DFT results

crystal  symmetry  system  method  remark  result  measured
B3Al4NAs6  R3m, #160  -  PET-OMAD-S+D3(BJ) (machine-learned potential)  -  lowest q = 0 optical phonon frequency ν_opt (minus sign if imaginary) 29.64 1/cm  -
Pb2SbTaO6  Amm2, #38  -  r²SCAN  doubtful: it includes the strain energy of another functional's geometry  E_form -1.87 eV atom⁻¹  -
Cd2Si2As3Cl3  Cm  -  revPBE  -  computed band gap Eg 0.00 eV  -
PbSi5C6  Cm  -  HSE06@PBE  -  computed minimum direct band gap 1.876 eV  -
Sr2ScNbO6  P4/mmm, #123  -  MACE-MPA-0 (machine-learned potential)  -  cell volume per atom 13.7 Å³ per atom  -
Ir5Sn7  I4mm, #107  ε = +3% along [001], all other strain components zero  PBE  -  nearest-neighbor distance averaged over all atoms 2.692 Å; shortest Sn–neighbor distance in the first coordination shell 2.640 Å; longest Sn–X distance (X = first-shell neighbor) 3.376 Å  -
Rb3Cl2Br  P-3m1  -  PBE  -  bulk elastic modulus 15 GPa  -
HfZrTiN3  Imm2  -1.5% biaxial strain in the (001) plane  PBEsol  -  cell volume per atom 10.7 Å³ per atom  -
argutite (germania)  -  -  PBEsol  without LO-TO splitting  highest-frequency Γ mode without LO–TO splitting 817 1/cm  highest zone-centre phonon 870 cm⁻¹ (rutile, B2g Raman)
beta-titanium  -  -  PBE  doubtful: the cell is unstable against strain in DFT  stiffness matrix element C11 90.72 GPa; stiffness matrix element C12 113.4 GPa; stiffness matrix element C44 39.23 GPa  -
AlGaN2  P3m1, #156  -  MACE-MPA-0 (machine-learned potential)  -  cell volume per atom 11.2 Å³ per atom  -
tetragonal STO  I4/mcm, #140  -  HSE06  -  computed band gap Eg 3.46 eV  band gap 3.2 eV (single crystal, 4.2 K, spectroscopic ellipsometry)
CoNiCu2  Pmm2  -  PBE  -  E_form 0.11 eV atom⁻¹  -
GeSi2  I-4m2, #119  -  PBE  -  reciprocal of the direction-averaged inverse hole effective mass 0.170 m_e  -
ZrMo3S8  Pmm2, #25  under biaxial strain of +2.4% in the (010) plane  LDA  doubtful: the average over energy may be far from the value at the Fermi level itself, and can even change the other way  N(E) within ~0.4 eV of EF 0.319 states/eV per atom  -
InGaSe2  -  ultrathin sheet, uniaxially strained by +2% along a shortest lattice vector  PBEsol  without LO-TO splitting  highest-frequency Γ mode without LO–TO splitting 264 1/cm  -
W2MoS5Se  Cm, #8  uniaxial strain ε = -2% along [010]  GFN1-xTB (tight binding)  -  average electron effective mass 0.89 m_e  -
InGaAl2P4  P-42m  -2.4% uniaxial strain along [001]  PBE  -  cell volume per atom 21.9 Å³ per atom  -
manganese chloride  C2/m, #12  under biaxial strain of +1.2% in the (001) plane  rev-vdW-DF2  -  cell parameter a 6.382 Å; cell length b 3.693 Å; lattice constant c 6.129 Å; crystallographic density Dx 3.086 g cm⁻³; nearest-neighbor distance averaged over all atoms 2.532 Å; shortest Cl–neighbor distance in the first coordination shell 2.532 Å  unstrained MnCl2 (scacchite, R-3m): density 2.98 g/cm³ (specific gravity)
W2Se3Te  Imm2, #44  under biaxial strain of -1.2% in the (010) plane  PBE+D3(BJ)  -  cell parameter a 3.293 Å; cell length b 26.45 Å; lattice constant c 5.691 Å; crystallographic density Dx 9.810 g cm⁻³; nearest-neighbor distance averaged over all atoms 2.561 Å; shortest Se–neighbor distance in the first coordination shell 2.528 Å  -
carbon dioxide  Ima2, #46  under biaxial strain of -2% in the (010) plane  PBE+D3(BJ)  -  strain energy Es 7.389 meV/atom; mean in-plane stress σ∥ (positive = tensile) -6.518 GPa  -
TaNbO5  Cmcm, #63  pressure: 4 GPa  PBEsol  -  cell volume per atom 18.1 Å³ per atom  -
ZnHgSTe  R3m, #160  constrained to the CdHgSTe lattice  PBE  -  computed band gap Eg 0.00 eV  -
Sc4AlN5  R-3m  +5.4% shear strain between [11-20] and [0001]  PBEsol  -  strain energy Es 14.70 meV/atom; shear stress σs 8.205 GPa  -